Simulation summary

In experiments on NbS3 (P-1), the density is 4.143 g/cm³ (distorted ZrSe3 type). r²SCAN+rVV10 gives niobium trisulphide-I (P-1) a ρ of 4.09 g/cc and a crystal binding energy relative to isolated atoms of 4.95 eV per atom.

r²SCAN gives a (201) slab of LaAl4C3N (C2/m) (remark: on (201), C next to La, H to C and La) a ΔE‡_diss from CH4(g) (r²SCAN) of 0.58 eV, a r2SCAN E_act for CH4_ads dissociation of 0.76 eV and a TS energy for CH4 bond scission calculated with the r2SCAN meta-GGA of 0.58 eV.

HSE06 gives Cd6TiO8 (Fm-3m) an enthalpy of formation of -1.45 eV per atom.

r²SCAN gives a (11-20) slab of La2GaAlO6 (R-3) a surface energy γ of 1.32 J m-2.

r²SCAN+rVV10 gives Cs12Ag5BiCuV5Te24 (F222) a shear modulus μ of 4 GPa and a Young's modulus of 12 GPa.

Experiment gives Ti2CS (P63/mmc) a bulk modulus of 191 GPa (powder, synchrotron X-ray diffraction in a diamond anvil cell to 47 GPa). r²SCAN gives Ti2CS MAX phase an incompressibility of 189 GPa.

r²SCAN+rVV10 gives KSnP (P63mc) a V/N of 29.0 Å³ per atom.

r²SCAN predicts that He at an interstitial site (He_i) in ThPt2In (P63/mmc) has a binding energy of an extra helium atom to the host lattice of -1.37 eV, an effective volume of one added helium atom of 3.2 Å3 and a change in total magnetization of the cell upon insertion of one He atom of 0.00 μB.